Calculated properties

chalcopyrite AgGaSe2 in I-42d, Sb substituting for Se, 1 in 20; PBE+D3(BJ); calculated largest spacing between adjacent energy levels near the Fermi level: 0.328 eV; calculated E_LUMO − E_HOMO: 0.000 eV [experimental value: undoped AgGaSe2 (I-42d): band gap 1.83 eV (direct)]
(11-20)-oriented AlGaNAs surface in P3m1, 5.4-Å-thick slab; LDA+SOC; E_vac − E_CBM: 4.86 eV
Si3C in P-4m2, Sb substituting for Si (next to 4 Si), 16.7% Sb; revTPSS; DOS within ~0.4 eV of EF: 0.233 states/eV per atom
titanium vanadium oxide TiVO4 in I-4m2; MACE-MPA-0 (machine-learned potential); min. optical phonon freq. at Γ (imag. as negative): 26.38 cm-1
potassium indium telluride KInTe2 in I4/mcm; PBE+D3(BJ); volume: 33.5 Å³/atom [experimental value: volume 33.78 Å³/atom (296 K, diffraction)]
calcium magnesium telluride CaMgTe2 in P3m1, (11-20) surface plane, 7.1-Å-thick slab; DFT-HSE06; E_vac − E_CBM: 2.58 eV
Zr2Ta3 intermetallic in R-3m, (0001) surface plane, 4.9-Å-thick slab; RPBE; WF: 3.01 eV
SnTiZr2N4Cl4 in Fmm2, 2D sheet, 1 ML; DFT-HSE06; ionization potential (IP): 7.34 eV
(10-10)-oriented trigonal ZrLi2F6 surface, 4.3-Å-thick slab; DFT (LDA); ionization potential (IP): 8.77 eV
InAl2P2As in P3m1; DFT-PBEsol (remark: without LO-TO splitting); top zone-centre optical mode: 435 cm-1
(11-20)-oriented SnPbSTe surface in R3m, 4.3-Å-thick slab; WC; ionization potential (IP): 4.66 eV
AlFe6AsN2 in I-42m; DFT-PBEsol; magnetic moment: 0.45 μB per atom
Bi3SbTe6, 2D sheet; DFT-r2SCAN; unit cell dimension a: 4.373 Å; lattice constant b: 7.581 Å; vertical height h between the lowest and highest atoms: 7.527 Å
manganese nickel telluride MnNiTe2 in P-3m1; DFT-PBEsol; heat of formation: -0.12 eV atom⁻¹
Al3As2P in Cc; DFT-PBEsol; density ρ: 3.284 g/cc; ⟨dNN⟩: 2.402 Å; unit cell dimension a: 6.869 Å; lattice constant b: 11.90 Å; c-axis lattice parameter: 6.868 Å; angle between the a and c axes of the conventional cell: 109.4 deg
Sr2MgH6 in P-3m1, (10-10) surface, 14.1 Å film; DFT-PBEsol; E_vac − E_CBM: 1.18 eV
tungsten molybdenum carbide WMoC in P2_12_12; vdW-DF-cx (remark: doubtful: it includes the strain energy of another functional's geometry); heat of formation: -0.16 eV atom⁻¹
(100)-oriented Si2CGe surface in Pmn2_1, 6.8-Å-thick slab; DFT-PBEsol; ⟨dNN⟩: 1.981 Å; slab thickness d between the centres of the outermost atoms: 6.199 Å; smallest interatomic separation: 1.809 Å
hafnium tantalum niobium oxide HfTa2NbO8 in Imm2, (010) surface plane, 10.5-Å-thick slab; DFT-PBEsol; DOS within ~0.2 eV of EF: 0.397 states/eV per atom
CoFe intermetallic in Pm-3m, (110) surface plane, 3.9-Å-thick slab; EAM (force field); surface energy per unit area: 1.75 J/m^2
IrSbTe in Pca2_1; DFT-PBEsol; volume: 21.9 Å³/atom
(11-20)-oriented AlGaAsSb surface in P3m1, 8.4-Å-thick slab; DFT-PBEsol; E_vac − E_CBM: 3.94 eV
ordered NbAs0.5P0.5 in Imm2, Si on the P site (Si_P), 20% Si-doped; DFT-PBEsol (remark: doubtful); DOS within ~0.4 eV of EF: 0.341 states/eV per atom
nantokite (CuCl), S on the Cl site (S_Cl), 1 in every 16 substituted; PET-MAD-S 1.6 (machine-learned potential); energy of substitution: 0.17 eV